DFT results

We ran DFT (PBEsol) on Rb2H2SSe [Pm, No. 6] and found that its volume is 27 Å³ per atom. When Al3CuTa4 [P3m1, No. 156] is calculated with SevenNet-l3i5 (machine-learned potential), the volume is 17 Å³ per atom. When InSrGeH [P3m1, No. 156] is calculated with SevenNet-0 (machine-learned potential), the volume is 22 Å³ per atom. When Bi2Se2IBr [Pm, No. 6] is calculated with MACE-MPA-0+D3(BJ) (machine-learned potential), the volume is 33 Å³ per atom. When LaPdSi [P63/mmc] is calculated with DFT (PBEsol), the volume is 22 Å³ per atom. When ZnAgNi2 [Fm-3m, No. 225] (at p = 16 GPa) is calculated with optB88-vdW, the volume is 12 Å³ per atom. When half-Heusler PtTiGe [F-43m, No. 216] is calculated with DFT (r2SCAN), the volume is 18 Å³ per atom. When AgLuBaSe3 [Cmcm, No. 63] is calculated with WC, the volume is 26 Å³ per atom. When Pt3PdNi4 [I4/mmm, No. 139] is calculated with EAM (force field), the volume is 13 Å³ per atom. When Bi2NiIn2Ag [F222, No. 22] is calculated with DFT (PBEsol), the volume is 22 Å³ per atom. We ran HISS on CuHf [P4/nmm, No. 129] and found that its volume is 17 Å³ per atom. In the lab, ICl (P21/c) shows a volume of 35.72 Å³/atom (diffraction). We ran PBEsol+D3(BJ) on ICl [Cmcm] (remark: doubtful: it relaxed to a cell whose proportions differ from the given one's by over 8%) and found that its volume is 31 Å³ per atom. When Si3GeSn2 [I-4m2, No. 119] is calculated with PET-OMAD-S (machine-learned potential), the volume is 25 Å³ per atom. When CoFeSrP2 [I-4m2, No. 119] is calculated with HSE12s, the volume is 16 Å³ per atom. Experimentally, AlAsO4 (P3121) has a volume of 13.68 Å³/atom (diffraction). When AlAsO4 [F-43m, No. 216] is calculated with BLYP, the volume is 21 Å³ per atom. When MnHfBa2O6 [Fm-3m, No. 225] is calculated with DFT (PBEsol) (remark: not the ground state), the volume is 13 Å³ per atom. We ran rev-vdW-DF2 on W3Nb [Immm, No. 71] (at p = 8 GPa) and found that its volume is 16 Å³ per atom. We ran DFT (r2SCAN) on Zr6MoTi2N3 [C2/m, No. 12] (uniaxial strain ∥ [010]: -3%) and found that its volume is 17 Å³ per atom. When TaYB4 [P6/mmm, No. 191] is calculated with DFT (r2SCAN), the volume is 10 Å³ per atom. When VLa2CdO6 [R-3, No. 148] is calculated with PET-OMat-S (machine-learned potential), the volume is 14 Å³ per atom. When In2NaKSi2 [P4mm, No. 99] is calculated with optB86b-vdW, the volume is 27 Å³ per atom. When Ag2Pt3PdS6 [C2/m, No. 12] is calculated with TPSSh, the volume is 19 Å³ per atom. When NbMoVS6 [Cm, No. 8] (biaxial ε∥ = -1%, (001) plane) is calculated with rVV10, the volume is 18 Å³ per atom. We ran hybrid DFT (HSE06) on AuAgIn2O4 [P-6m2] (at 4 GPa) and found that its volume is 14 Å³ per atom. When CdZnGe2As4 [I-4] is calculated with DFT-LDA, the volume is 23 Å³ per atom. When SnSiP2 [I-42d] is calculated with PET-MAD-S 1.6 (machine-learned potential), the volume is 22 Å³ per atom. Measurements on Fe3Ge (P63/mmc) find a volume of 12.21 Å³/atom (diffraction). When L12 Fe3Ge is calculated with AM05, the volume is 11 Å³ per atom. We ran optB86b-vdW on GaLi2BS4 [I-4, No. 82] and found that its volume is 17 Å³ per atom. When ordered Rb0.5K0.5Br [Fm-3m, No. 225] is calculated with PET-MAD-S 1.6 (machine-learned potential), the volume is 34 Å³ per atom. When SnZnCu2Se3Te [Cm, No. 8] (biaxial ε∥ = -2.4%, (001) plane) is calculated with DFT (r2SCAN), the volume is 24 Å³ per atom. When NbHfZrN3 [P3m1, No. 156] is calculated with DFT (r2SCAN), the volume is 11 Å³ per atom. We ran SOGGA on NiCuP [F-43m, No. 216] and found that its volume is 12 Å³ per atom.